Crystal & Symmetry & System & Functional & Remark & Result & experiment \\
\hline
SiO2 (silica) & C2/c & substitutional copper on the silicon site (CuSi) (site 1 of 2), 1 in 12 & r2SCAN & - & substitution energy 10.80 eV & - \\
Bi2GeO5 & Cmc2_1 & - & r2SCAN & - & energy of formation -1.56 eV/atom & - \\
ordered Sn0.25Si0.25Ge0.5 & Pm & neutral germanium-on-tin antisite (GeSn) (next to 3 Ge and 1 Sn), 32-atom cell & vdW-DF3-opt2 & - & computed gap between filled and empty levels 0.000 eV & - \\
Ba8SrPt4 & P-1 & neutral Ba interstitial, 26-atom cell & AM05 & - & density of states within about 0.4 eV of the Fermi level 0.602 states/eV per atom & - \\
MgCd2ZnO4 & P2/m & neutral cadmium-on-magnesium antisite (CdMg), 32-atom cell, from the pure elements & HSE06 & doubtful: it includes the strain energy of another functional's geometry & defect formation energy 3.64 eV & - \\
Pb3Mg2Se2Te3 & Immm & - & r2SCAN & - & energy of formation -0.77 eV/atom & - \\
Pd3RhNi & Cm & - & optPBE-vdW & - & density of states within about 0.4 eV of the Fermi level 1.602 states/eV per atom; spin polarisation near the Fermi level -20.89 %; largest spin moment on one atom 0.855 μB & - \\
CuZnGaS3 & Cm & - & HSE06 & - & energy of formation -0.79 eV/atom & - \\
AuNi5Se8 & I-4m2 & - & r2SCAN & - & lattice constant a 7.159 Å; lattice constant c 10.13 Å & - \\
Hf3Ta2NbC6 & P-1 & neutral tantalum vacancy (VTa), 24-atom cell, from the pure elements & MS-B86bl & doubtful: it includes the strain energy of another functional's geometry & defect formation energy 6.67 eV & - \\
AuSn2Sb & R-3m & (11-20) face, 4.2 Å film & r2SCAN & - & mean distance to the nearest neighbour 2.786 Å; distance between the film's outermost nuclei 3.104 Å; shortest distance between two atoms 2.745 Å & - \\
Ti4GaSn & P-6m2 & - & HSE06 & doubtful: it includes the strain energy of another functional's geometry & energy of formation -0.40 eV/atom & - \\
Hf2ZrVS8 & P2/m & - & r2SCAN+D3(BJ) & - & lattice constant a 6.170 Å; lattice constant b 3.571 Å; lattice constant c 11.60 Å & - \\
Mg2MnGaN4 & Pmn21 & - & PBEsol+DMFT & - & largest lasting moment of a d shell in the paramagnet 1.918 μB; largest instantaneous moment of a d shell 2.420 μB & - \\
Cu3PS4 (copper thiophosphate) & P-43m & neutral phosphorus-on-copper antisite (PCu), 32-atom cell, from the pure elements & r2SCAN & - & defect formation energy 2.07 eV & - \\
cubic cobalt(II) oxide & Fm-3m & - & PBEsol & doubtful & spin polarisation near the Fermi level -65.58 %; elastic constant C11 197.7 GPa; elastic constant C12 142.1 GPa & C11 = 261.23 GPa (single crystal, 298 K), C12 = 143.6 GPa \\
Ca2GeO4 & Fddd & - & HSE06 & - & volume 14.0 Å³/atom & Ca2GeO4 (Pnma): volume = 14.46 Å³/atom (295 K, diffraction) \\
MnAl5 & P-62m & - & r2SCAN & - & lattice constant a 4.661 Å; lattice constant c 4.479 Å; density 3.741 g/cm³; mean distance to the nearest neighbour 2.620 Å; shortest distance between two atoms 2.552 Å & - \\
Sc6Sb3AsSe2 & C2/m & - & r2SCAN & - & shortest distance between two atoms 2.735 Å & - \\
Sr2HgP2 & Cmc21 & neutral Sr vacancy (9-fold site), 30-atom cell & HSE06 & - & computed widest gap near the Fermi level 0.967 eV; computed gap between filled and empty levels 0.000 eV & - \\
Ni2AuSn2 & P3m1 & (11-20) surface, 4.3 Å film & r2SCAN+rVV10 & - & work function 4.63 eV & - \\
La6Ir2PtNi & R3 & substitutional palladium on the platinum site (PdPt), 1 in 4 & r2SCAN & - & density of states within about 0.4 eV of the Fermi level 0.737 states/eV per atom & - \\
Pb2TiSnO6 & R3 & substitutional aluminum on the lead site (AlPb) (site 2 of 2), 1 in 8 & r2SCAN+rVV10 & - & net spin moment of the cell 1 μB; largest spin moment on one atom 0.235 μB & - \\
ordered Ge2.5Si1.5C3 & P1 & neutral interstitial germanium (Ge_i), 28-atom cell & r2SCAN & - & largest shift of a host atom 1.210 Å & - \\